Simulation summary

DFT (PBEsol) predicts that lonsdaleite (carbon) (at 2 GPa) has a theoretical electronic band gap of 3.03 eV. Measurements on C (diamond, Fd-3m) at ambient pressure find a band gap of 5.5 eV (298 K). DFT (PBE) predicts that paramelaconite (Cu4O3) (-1.5% biaxial strain in the (001) plane) has a mean atomic volume of 12.2 Å³ per atom. When unstrained Cu4O3 (I41/amd) is measured, the volume is 12.09 Å³/atom (diffraction). DFT (PBE) gives BaPbHf2O6 (space group Pmm2) (+2.4% uniaxial strain along [001], other dimensions held) a theoretical minimum direct energy gap of 3.516 eV. GFN1-xTB (tight binding) predicts that the tantalum molybdenum sulfide TaMo3S8 (space group P-6m2) (+3% biaxial strain in the (0001) plane) (remark: doubtful: it relaxed to a cell whose proportions differ from the given one's by over 8%) has a theoretical electronic band gap of 0.00 eV. GFN1-xTB (tight binding) predicts that an isolated sheet of molybdenum diselenide (MoSe2) (+1% uniaxial strain along a shortest lattice vector, other dimensions held) has a theoretical minimum direct energy gap of 1.250 eV. DFT-LDA predicts that zinc-blende GaAs (space group F-43m) has a B_0 of 73 GPa. In the lab, it shows a bulk modulus of 74.8 GPa. PBE+U gives the barium indium cobalt oxide Ba3InCoO6 (space group R-3c) a mean atomic volume of 15.5 Å³ per atom. HSE06@PBE gives Cd3Se2Te (space group Cmc21) (-2% biaxial strain in the (010) plane) a theoretical minimum direct energy gap of 0.973 eV. rev-vdW-DF2 gives SnGe2Sb2Te6 (space group R3m) a mean atomic volume of 30.9 Å³ per atom. PET-OMat-S (machine-learned potential) gives HfNbAl3C4 (space group P-6m2) a mean atomic volume of 11.6 Å³ per atom. DFT-LDA gives ZrVSe4 (space group Pc) (+1.6% biaxial strain in the (001) plane) a N(E) within ~0.4 eV of E_F of 0.407 states/eV per atom, a spin polarisation of the electronic states near the Fermi level of 71.45 %, a largest local magnetic moment (spin contribution) of 1.475 μB, an E(ε) − E(0) of 3.785 meV atom⁻¹ and a mean in-plane stress σ_∥ (positive = tensile) of 1.735 GPa. r2SCAN meta-GGA gives the barium zirconium niobium oxide Ba2ZrNbO6 (space group P4/mmm) (-4.5% uniaxial strain along [001]) a N(E) within ~0.2 eV of E_F of 0.206 states/eV per atom. TPSS gives the Mo-Ir-Co-Ni compound MoIrCoNi (space group Pmmm) (on the lattice of NbIrCoNi) a N(E) within ~0.2 eV of E_F of 1.074 states/eV per atom, a mean Fermi speed of 2.649 10⁵ m/s, a spin polarisation of the electronic states near the Fermi level of 7.93 % and a largest local magnetic moment (spin contribution) of 0.956 μB. MACE-MPA-0 (machine-learned potential) gives TiTaNbCo9 (space group P4mm) (+3% biaxial strain in the (110) plane, other dimensions held) an E(ε) − E(0) of 32.29 meV atom⁻¹ and a mean in-plane stress σ_∥ (positive = tensile) of 13.46 GPa. PW91 predicts that ordered Mg0.5Cd0.25Zn0.25O (space group P4/mmm) (remark: without LO-TO splitting) has a maximum zone-center phonon frequency (no LO-TO splitting) of 549 cm⁻¹. DFT (PBEsol) gives the iron cobalt boride Fe3CoB4 (space group Pm) (+2% uniaxial strain along [001]) a magnetic moment of 0.42 μB/atom. DFT (PBEsol) predicts that Li2TaNbS6 (space group R-3) (-0.5% uniaxial strain along [0001]) has a N(E) within ~0.2 eV of E_F of 0.058 states/eV per atom, an E(ε) − E(0) of 0.161 meV atom⁻¹ and a uniaxial stress (tension positive) of -0.480 GPa. DFT-LDA gives the Na-Zn-Al compound NaZn2Al2 (space group I4/mmm) a formation energy per atom of 0.08 eV atom⁻¹. rev-vdW-DF2 gives an isolated sheet of gallium(II) sulfide (GaS) an ionization potential (IP) of 6.27 eV. DFT (PBE) gives the lithium palladium sulfide Li2PdS2 (space group Immm) (remark: doubtful) a lowest q = 0 optical phonon frequency ν_opt (minus sign if imaginary) of 92.56 cm⁻¹. DFT (PBE) gives Pb3SSe2 (space group P-3m1) (remark: doubtful: the gap is so narrow that the bands may be inverted) a hole effective mass (harmonic mean over directions) of 0.102 m_0. PET-OMat-S (machine-learned potential) gives the zirconium titanium molybdenum selenide Zr2TiMoSe8 (space group P2/m) (remark: doubtful: it includes the strain energy of another functional's geometry) a formation energy per atom of -1.00 eV atom⁻¹. DFT (PBEsol) predicts that NbSi3C2Ge2 (space group Amm2) has a N(E) within ~0.2 eV of E_F of 0.335 states/eV per atom. PET-MAD-S 1.6 (machine-learned potential) predicts that ordered In0.5Al0.5As0.75Sb0.25 (space group Pm) (remark: without LO-TO splitting) has a maximum zone-center phonon frequency (no LO-TO splitting) of 351 cm⁻¹. LDA (VWN) predicts that MoSeTe (space group P-6m2) has a hole effective mass (harmonic mean over directions) of 0.761 m_0. PBE+D3(BJ) predicts that TaMoS2Se2 (space group P3m1) has a N(E) within ~0.4 eV of E_F of 0.348 states/eV per atom. DFT (PBE) gives CuPt-ordered GaAlAs2 (space group R3m) a mean atomic volume of 23.7 Å³ per atom. PBE+SOC predicts that ordered Zr0.5Ti0.5NbSi2 (space group Pmm2) (remark: doubtful: the k-mesh, or the interpolation on it, may be too coarse) has a N(E) within ~0.2 eV of E_F of 0.481 states/eV per atom. DFT-LDA gives an isolated sheet of gadolinium lutetium bromide GdLuBr6 a magnetic moment of 0.88 μB/atom. PET-OMAD-S (machine-learned potential) gives PbTaP2Cl (space group Ima2) a formation energy per atom of -0.31 eV atom⁻¹. LAK predicts that Pb2Si4C3Ge3 (space group P3m1) (remark: doubtful: it includes the strain energy of another functional's geometry) has a formation energy per atom of 0.55 eV atom⁻¹. r2SCAN meta-GGA predicts that Ag2CuSb (space group Pmn21) has a mean atomic volume of 18.0 Å³ per atom.